Calculated properties

* wurtzite InSb, ε = +3.6% along [11-20], all other strain components zero: PET-OMat-S (machine-learned potential) (remark: without LO-TO splitting) highest Γ-point phonon frequency 156 cm⁻¹ [experiment: unstrained InSb (zincblende, F-43m): highest zone-centre phonon 179.6 cm⁻¹ (300 K, polarized micro-Raman)]
* Al3P2As [P3m1, No. 156], +1.6% equibiaxial strain in (0001): SCAN direction-averaged hole mass mh (harmonic mean) 0.324 mₑ, energy relative to the unstrained structure 6.323 meV per atom, mean in-plane stress σ∥ (positive = tensile) 2.956 GPa
* VNbC2 [P4/mmm]: PBE electronic density of states near the Fermi level (within about 0.4 eV) 0.515 states/eV per atom
* CdHgBe2S4 [P3m1, No. 156], uniaxial strain ε = +0.75% along [0001]: HSE06@PBE theoretical band-gap energy 1.81 eV
* fluorite-type CoSi2: PET-OMAD-S (machine-learned potential) atomic volume 12.5 Å³ per atom [experiment: volume 12.87 Å³/atom (diffraction)]
* Sr2BiNbO6 [P4/mmm, No. 123]: PBE atomic volume 15.6 Å³ per atom
* Pb2ZrSnO6 [Amm2]: r²SCAN effective mass of electrons 0.47 mₑ
* A15 Nb3Pt: r²SCAN atomic volume 17.3 Å³ per atom [experiment: volume 17.16 Å³/atom (diffraction)]
* Sn3Si5C4Ge4 [P3m1], at 10 GPa: r²SCAN atomic volume 16.3 Å³ per atom
* TiO2 [P3221, No. 154]: GFN1-xTB (tight binding) total-energy difference E − E_P3121 0.00 meV per atom
* L21 Ni2MnIn: PBEsol electronic density of states near the Fermi level (within about 0.2 eV) 0.665 states/eV per atom, mean Fermi speed 4.684 10⁵ m/s, electron spin polarization in an energy window around EF -32.30 %, maximum spin magnetic moment on a single atom 3.463 Bohr magnetons [experiment: ordered moment 3.7 μB (for Mn, 15 K, XMCD)]
* TiSiO4 [C2, No. 5], +1% equibiaxial strain in (010): optB88-vdW theoretical band-gap energy 3.46 eV
* AlGaP2 [P-4m2, No. 115], ordered, space group P-4m2, 67% unlike pairs: PBE relative energy taking the P-4m2 atomic ordering with 22% unlike-species pairs as zero 1.192 meV per atom
* ScFeRh [Imma], -1.5% biaxial strain in the (001) plane: PET-OMat-S (machine-learned potential) energy relative to the unstrained structure 3.496 meV per atom, mean in-plane stress σ∥ (positive = tensile) -2.395 GPa
* Ag2InSb [I4/mmm, No. 139], at p = 4 GPa: PET-OMat-S (machine-learned potential) atomic volume 21.1 Å³ per atom
* AlBNP [P3m1, No. 156], -3% biaxial strain in (0001), no Poisson relaxation: PET-OMat-S (machine-learned potential) energy relative to the unstrained structure 28.66 meV per atom, mean in-plane stress σ∥ (positive = tensile) -14.01 GPa
* AlCu [Pmmn], +1.2% biaxial strain in the (010) plane: EAM (force field) (remark: doubtful: it relaxed to a cell whose proportions differ from the given one's by over 8%; without LO-TO splitting) highest Γ-point phonon frequency 279 cm⁻¹
* Ga2AlP2Sb [P3m1, No. 156]: r²SCAN C33 156.9 GPa, C44 39.37 GPa, Poisson's ratio (Hill) 0.247, hardness (Vickers, empirical estimate) 6.899 GPa, aggregate compressional wave velocity VP 5.697 km s⁻¹, transverse elastic wave velocity in the polycrystal 3.304 km s⁻¹
* KGePBr2 [P-6m2, No. 187], at p = 1.5 GPa: PBE atomic volume 29.0 Å³ per atom
* PbSiCSn [P3m1]: r²SCAN formation energy from the elements 0.55 eV per atom
* ScBiMn2O6 [R3, No. 146]: RPBE (remark: doubtful: so small a gap may close between the k-points) theoretical band-gap energy 0.02 eV
* Hg3S2Se [P3m1, No. 156]: r²SCAN (remark: doubtful) Hill shear modulus 13.74 GPa, Hill-averaged Young's modulus 38.05 GPa, C11 74.34 GPa, C12 49.87 GPa, C13 40.36 GPa, C33 85.56 GPa
* hcp Pd [P63/mmc]: PBE electronic density of states near the Fermi level (within about 0.2 eV) 2.425 states/eV per atom
* monoclinic Cr3Se4 [C2/m, No. 12], ε = +2% along [010], all other strain components zero: MS2 electronic density of states near the Fermi level (within about 0.2 eV) 0.256 states/eV per atom, electron spin polarization in an energy window around EF 89.19 %, maximum spin magnetic moment on a single atom 3.508 Bohr magnetons, energy relative to the unstrained structure 3.055 meV per atom, uniaxial stress (tension positive) 2.544 GPa [experiment: unstrained Cr3Se4 (C2/m): ordered moment 3 μB (for Cr, 4.2 K, Cr II site)]
* HgZn3Se2Te2 [Pmm2], +1% biaxial strain in the (001) plane, other dimensions held: Stillinger-Weber (force field) energy relative to the unstrained structure 2.227 meV per atom, mean in-plane stress σ∥ (positive = tensile) 1.298 GPa
* SrHfO3 [P4/mbm, No. 127]: MACE-MPA-0 (machine-learned potential) atomic volume 14.0 Å³ per atom
* MnCo2Pd [P4mm, No. 99]: PBEsol electronic density of states near the Fermi level (within about 0.2 eV) 0.742 states/eV per atom, mean Fermi speed 3.045 10⁵ m/s, electron spin polarization in an energy window around EF -47.61 %, maximum spin magnetic moment on a single atom 3.429 Bohr magnetons
* Rb2PdBr4 [P4/mmm, No. 123]: PBEsol bulk modulus B0 11 GPa
* chalcopyrite-type ZnSiP2: PBE effective mass of electrons 0.35 mₑ [experiment: electron mass 0.11 m_e (300 K, Hall effect)]
* Mg3Lu [Pm-3m, No. 221]: CHGNet 0.3.0 (machine-learned potential) atomic volume 24.6 Å³ per atom
* chalcopyrite AgGaS2 [I-42d, No. 122], starting from the I-42d structure: PBE (remark: doubtful) mean clamped-ion dielectric constant 7.217, long-wavelength index of refraction (isotropic average) 2.686 [experiment: electronic permittivity 5.7 (chalcopyrite), refractive index 2.4 (chalcopyrite)]
* HfZr2N3 [Immm, No. 71], +1% equibiaxial strain in (100): r²SCAN lattice parameter a 3.206 angstrom, unit-cell parameter b 4.608 angstrom, lattice parameter c 9.798 angstrom, density ρ 9.244 g/cm^3, ⟨dNN⟩ 2.273 angstrom, shortest N nearest-neighbour distance 2.246 angstrom